Computed values

According to HSE06, kyawthuite (BiSbO4) in C2/c, #15 has an atomic volume of 13.2 Å^3/atom. In experiments on BiSbO4 (C2/c), the volume is 12.86 Å³/atom (293 K, diffraction).
According to r2SCAN, Ba2Na2Te2O9 in P63/mmc, #194 has an atomic volume of 14.8 Å^3/atom.
According to r2SCAN, thortveitite-type Cd2As2O7 has an atomic volume of 13.8 Å^3/atom. As measured, Cd2As2O7 (C2/m) has a volume of 13.55 Å³/atom (293 K, diffraction).
At the r2SCAN level, Pd2SmGe2 in I4/mmm, #139 shows an atomic volume of 18.6 Å^3/atom.
According to r2SCAN+rVV10, AlKTe2 in I4/mcm, #140 has an atomic volume of 31.7 Å^3/atom.
At the r2SCAN level, Ir2La3B2N3 in I4/mmm, #139 shows an atomic volume of 15.1 Å^3/atom.
According to r2SCAN+rVV10, TlAsO2 in Pbcm, #57 has an atomic volume of 17.9 Å^3/atom.
According to r2SCAN, Co9NdSi2 in I41/amd, #141 has an atomic volume of 12.5 Å^3/atom.
At the r2SCAN level, Sr24YIr7O48 in P-1 shows an atomic volume of 14.3 Å^3/atom.
According to r2SCAN+U, CoBa2TeO6 in C2/m, #12 has an atomic volume of 14.0 Å^3/atom.
At the r2SCAN level, Cd2HgO3 in Immm, #71 shows an atomic volume of 13.5 Å^3/atom.
According to r2SCAN, ordered Ta0.5Nb0.5ON in C2/m, #12 has an atomic volume of 13.5 Å^3/atom.
At the r2SCAN level, InCd2Cu2 in P-3m1, #164 shows an atomic volume of 18.3 Å^3/atom.
At the r2SCAN+rVV10 level, AlCdSbSe in R3m, #160 shows an atomic volume of 28.6 Å^3/atom.
According to r2SCAN, Sn3La5C in P63/mcm, #193 has an atomic volume of 30.6 Å^3/atom.
At the r2SCAN level, HgAg2SiSeS3 in Pc, #7 shows an atomic volume of 23.2 Å^3/atom.